DFT results

According to r2SCAN+rVV10, triclinic C5H7BrO2Pd in No. 2 has a volume of 11 Å³/atom. Experimentally, it has a volume of 11.34 Å³/atom (100 K, diffraction). At the DFT-HSE06 level, monoclinic OsTlNa2Br8 in No. 10 shows a theoretical band gap of 1.0 eV. According to DFT-r2SCAN, tetragonal ZnPtPdMn in No. 119 has a plasma frequency of 3.42 eV, a rms Fermi velocity of 6.47 ×10⁵ m/s, a resistivity times mean free path of 28.7 ×10⁻¹⁶ Ω m², a lowest plasma frequency of 3.22 eV, a highest plasma frequency of 3.79 eV and a resistivity times mean free path along best axis of 23.6 ×10⁻¹⁶ Ω m². At the DFT-HSE06 level, monoclinic RhY2SrO6 in No. 14 shows a theoretical band gap of 1.9 eV. At the DFT-r2SCAN level, monoclinic CuCoLa2 in No. 11 shows a field gradient Vzz (Co) of -4.31 ×10²¹ V/m², a field gradient's asymmetry (Co) of 0.85, a quadrupole coupling size (Co) of 43.8 MHz, a highest NQR line (Co) of 8.66 MHz, a field gradient Vzz (Cu) of -6.21 ×10²¹ V/m² and a field gradient's asymmetry (Cu) of 0.08. According to r2SCAN+rVV10, monoclinic Mo2TiTe6 in No. 12 has a field gradient Vzz (Ti) of -2.77 ×10²¹ V/m², a field gradient's asymmetry (Ti) of 0.58, a quadrupole coupling size (Ti) of 16.6 MHz, a highest NQR line (Ti) of 3.42 MHz, a field gradient Vzz (Mo) of -8.33 ×10²¹ V/m² and a field gradient's asymmetry (Mo) of 0.35. According to r2SCAN+rVV10, triclinic CuCeLi2Cl8 in No. 2 has a nearest neighbours (Cu–Cl) of 2.31 Å, a nearest neighbours (Li–Cl) of 2.47 Å and a nearest neighbours (Ce–Cl) of 2.59 Å. According to r2SCAN+rVV10, ThS2Br2 in C2/m has a band centre from the valence band top (filled shells, Br 4p) of -2.53 eV. According to DFT-r2SCAN, rhombohedral Rh2CoSc4 in No. 166 has a states at the Fermi level of 0.59 per eV per atom. According to DFT-r2SCAN, double perovskite IrMgSm2O6 has an electron mass (along b) of 4.1 m_e, an electron mass (at 13° from the normal to the ab plane) of 17 m_e and an electron mass (at 13° from a) of 40 m_e. At the DFT-r2SCAN level, monoclinic ZnAuPt in No. 10 shows a mean interband ε2 from 800 to 2500 nm of 26. According to r2SCAN+rVV10, orthorhombic In10PdS10 in No. 55 has an energy above hull of 49 meV/atom, a cohesive energy of 3.60 eV/atom and a density of 5.21 g/cm³. At the DFT-r2SCAN level, KAu(SO4)2 in P-1 shows a quadrupole coupling size (S) of 9.27 MHz and a highest NQR line (S) of 5.10 MHz. According to DFT-r2SCAN, monoclinic GaAuS2 in No. 7 has a r2SCAN gap without the coupling of 1.43 eV. At the DFT-r2SCAN level, tetragonal AlScY2C in No. 123 shows a field gradient Vzz (Al) of -0.64 ×10²¹ V/m², a field gradient's asymmetry (Al) of 0.00, a quadrupole coupling size (Al) of 2.26 MHz, a highest NQR line (Al) of 0.678 MHz, a field gradient Vzz (C) of -0.26 ×10²¹ V/m² and a field gradient's asymmetry (C) of 0.00. At the DFT-r2SCAN level, rhombohedral Sn2Ga in No. 166 shows a plasma frequency of 9.72 eV, a rms Fermi velocity of 14.6 ×10⁵ m/s, a resistivity times mean free path of 7.85 ×10⁻¹⁶ Ω m², a lowest plasma frequency of 9.61 eV, a highest plasma frequency of 9.93 eV and a resistivity times mean free path along best axis of 7.77 ×10⁻¹⁶ Ω m². According to r2SCAN+rVV10 shifted to the HSE06 gap, monoclinic Hg3Te2IBr in No. 12 has a refractive index at long wavelengths of 2.72, an electronic permittivity of 7.39, a refractive index at 589 nm of 3.06, a birefringence at long wavelengths of 0.079, a birefringence at 589 nm of 0.167 and an onset of direct absorption at 1 per μm of 2.47 eV. At the DFT-r2SCAN level, rhombohedral Zr3PbCs2O8 in No. 160 shows a distance to the next valence band of 0.16 eV. At the DFT-r2SCAN level, Cs3LiMn2Br9 in P-3m1 shows a mean spins with what they induce (Mn) of 4.49 μB. According to DFT-r2SCAN, Nb6InAl in Pm-3 has an interband ε2 (0.5 eV) of 111, an interband ε2 (0.75 eV) of 52, an interband ε2 (1 eV) of 34, an interband ε2 (1.25 eV) of 35, an interband ε2 (1.5 eV) of 27 and an interband ε2 (2 eV) of 25. According to DFT-r2SCAN, orthorhombic RhCo2Sc6 in No. 71 has a net moment of 0.0 μB/atom. According to DFT-r2SCAN, Sr2Pt3Zn4Al in P-4m2 has a states at the Fermi level per eV per atom of its element (Sr 4d) of 0.38, a states at the Fermi level per eV per atom of its element (Pt 5d) of 0.23, a states at the Fermi level per eV per atom of its element (Zn 3d) of 0.011 and a states at the Fermi level per eV per atom of its element (Al 3p) of 0.80. According to DFT-r2SCAN, tetragonal Ir9VNb2 in No. 123 has a volume of 14 Å³/atom. According to DFT-r2SCAN, monoclinic BiLi2SbSe4 in No. 10 has an electron density of states mass of 0.27 m_e, an effective density of conduction states at 300 K of 3.5e+18 per cm³, a distance to the next conduction band of 0.77 eV, a hole mass of 0.85 m_e, a hole density of states mass of 1.7 m_e and an effective density of valence states at 300 K of 5.8e+19 per cm³. According to DFT-r2SCAN, triclinic BiAg2S3 in No. 2 has an elastic constant (C11) of 75.9 GPa, an elastic constant (C12) of 41.6 GPa, an elastic constant (C13) of 37.0 GPa, an elastic constant (C22) of 65.9 GPa, an elastic constant (C23) of 26.1 GPa and an elastic constant (C33) of 67.8 GPa. According to r2SCAN+rVV10, Tl3PmDy2Se6 in C2/m has a mean electron mass of 0.74 m_e. At the DFT-r2SCAN level, SrPtGe3 in I4mm shows a shear modulus of 38.8 GPa, a Young's modulus of 102 GPa, a Poisson ratio of 0.31, a density of 8.07 g/cm³, a hydrostatic bulk modulus of 89.1 GPa and a universal anisotropy index of 0.04. At the r2SCAN+U level, MnHfF6 in R-3 shows an electron density of states mass of 0.62 m_e, an effective density of conduction states at 300 K of 1.2e+19 per cm³, a distance to the next conduction band of its spin of 0.28 eV, a hole density of states mass of 31 m_e, an effective density of valence states at 300 K of 4.2e+21 per cm³ and a distance to the next valence band of its spin of 0.00 eV. At the DFT-r2SCAN level, tetragonal Ga2Pd4Sr in No. 136 shows an interband ε2 (0.5 eV) of 46, an interband ε2 (0.75 eV) of 41, an interband ε2 (1 eV) of 31, an interband ε2 (1.25 eV) of 26, an interband ε2 (1.5 eV) of 24 and an interband ε2 (2 eV) of 17. According to r2SCAN+rVV10, Ba3DyInS6 in R-3c (remark: 4f levels left out) has an energy above hull of 0.0 meV/atom and a density of 5.04 g/cm³. At the DFT-r2SCAN level, monoclinic Ag2Pd3Y2 in No. 12 shows a permittivity at 633 nm (ε1) of -4.4 and a permittivity at 633 nm (ε2) of 13. At the DFT-r2SCAN level, tetragonal Cu4Sr2GeAs3 in No. 115 shows a mean Bader charge (Sr) of 1.40 e, a mean Bader charge (Cu) of 0.01 e, a mean Bader charge (Ge) of -0.23 e and a mean Bader charge (As) of -0.88 e.